Computed values

With r2SCAN, we obtain for Sb substituting for Zn (Sb_Zn) (next to 1 Se and 3 Te) in ordered ZnSe0.5Te0.5 [R3m] (1/14 substitution) a unit-cell parameter a of 4.167 Å, a c-axis lattice parameter of 20.99 Å, a mean dopant-site bond length (CN = 4) of 2.930 Å and a lattice volume change on a per-atom basis of 2.728 %.

With PBE, we obtain for Hf4N3 [R3m] a unit-cell parameter a of 3.192 Å and a c-axis lattice parameter of 31.72 Å.

With PBEsol, we obtain for Li substituting for Au in LaAuSn [P63mc] (under +1.2% of biaxial strain in the (0001) plane, 8.33% Li) a unit-cell parameter a of 4.810 Å, a c-axis lattice parameter of 7.632 Å, a mean dopant-site bond length (CN = 7) of 3.042 Å and a lattice volume change on a per-atom basis of -0.015 %.

Calculations on S substituting for N (S_N) in Hf2Mo2CN [Cmmm] (1/4 substitution) with PBEsol yield a unit-cell parameter a of 7.030 Å, a unit-cell edge length b of 7.755 Å, a c-axis lattice parameter of 3.143 Å, a mean dopant-site bond length (CN = 6) of 2.334 Å and a lattice volume change on a per-atom basis of 3.858 %.

With PBE, we obtain for CuInO2 (copper indium oxide) [P3m1] a unit-cell parameter a of 3.477 Å, a c-axis lattice parameter of 5.496 Å, a density of 6.072 g/cc, a mean distance to the closest neighbouring atom of 2.086 Å and a minimum nearest-neighbour distance of 2.035 Å.

Calculations on LaAl6 [P4/nbm] with r2SCAN yield a unit-cell parameter a of 5.995 Å and a c-axis lattice parameter of 7.992 Å.

In the lab, MoN (hexagonal) shows a density of 9.2 g/cm³ (298 K). Calculations on NiAs-type molybdenum mononitride with LDA yield a unit-cell parameter a of 2.882 Å, a c-axis lattice parameter of 5.413 Å, a density of 9.379 g/cc, a mean distance to the closest neighbouring atom of 2.145 Å and a minimum nearest-neighbour distance of 2.145 Å.

As measured, Ti2O (P-3m1) has a = 2.96 Å (anti-CdI2 type, 298 K) and a density of 5 g/cm³ (hexagonal, X-ray density). Calculations on anti-CdI2-type dititanium monoxide with PBEsol yield a unit-cell parameter a of 2.953 Å, a c-axis lattice parameter of 4.729 Å, a density of 5.194 g/cc, a mean distance to the closest neighbouring atom of 2.112 Å and a minimum nearest-neighbour distance of 2.112 Å.

Calculations on RuTaO4 [Cmmm] with PBEsol yield a unit-cell parameter a of 6.484 Å, a unit-cell edge length b of 6.596 Å, a c-axis lattice parameter of 3.111 Å, a density of 8.637 g/cc, a mean distance to the closest neighbouring atom of 1.997 Å and an average nearest-neighbor distance around Ta (CN = 6) of 2.003 Å.

With PBEsol, we obtain for Se substituting for Sb (Se_Sb) in InSb (indium monoantimonide) (1/16 substitution) a unit-cell parameter a of 6.517 Å, a mean dopant-site bond length (CN = 4) of 2.782 Å and a lattice volume change on a per-atom basis of -0.147 %.

Calculations on MgZnSnO4 [Imma] with PBEsol yield a unit-cell parameter a of 6.082 Å, a unit-cell edge length b of 6.109 Å and a c-axis lattice parameter of 8.611 Å.

Calculations on ordered Hf1.5Ti0.5N [Cc] with PBE yield a unit-cell parameter a of 6.397 Å, a unit-cell edge length b of 10.75 Å and a c-axis lattice parameter of 6.070 Å.

With PBEsol, we obtain for Zr substituting for Pb (site 2 of 2) in LiBiPb2O6 [R3] (1 in 6) a unit-cell parameter a of 5.731 Å, a c-axis lattice parameter of 14.56 Å, a mean dopant-site bond length (CN = 6) of 2.108 Å and a lattice volume change on a per-atom basis of -1.170 %.

Calculations on B substituting for N (B_N) in Zr2CN [Pmmm] (+3% (100) biaxial strain ({110} of the parent cubic lattice), 1 out of 8 replaced) with PBEsol yield a unit-cell parameter a of 3.232 Å, a unit-cell edge length b of 3.358 Å, a c-axis lattice parameter of 4.751 Å, a mean dopant-site bond length (CN = 6) of 2.364 Å and a lattice volume change on a per-atom basis of 0.602 %.

As measured, Mo3InSe3 (P63/m) has a = 8.854, c = 4.493 Å (hexagonal quasi-1D chain structure, X-ray diffraction). Calculations on Mo3InSe3 [P63/m] with PBEsol yield a unit-cell parameter a of 8.747 Å, a c-axis lattice parameter of 4.475 Å, a density of 7.163 g/cc, a mean distance to the closest neighbouring atom of 2.692 Å and a minimum nearest-neighbour distance of 2.590 Å.

Calculations on a (100) surface slab of Y2Ni2Ge (with a thickness of about 8 Å, orientation given in the ordered crystal's own axes) with PBEsol yield a unit-cell parameter a of 5.215 Å, a unit-cell edge length b of 8.316 Å, a mean distance to the closest neighbouring atom of 2.546 Å and a z_max − z_min of the atomic positions of 6.216 Å.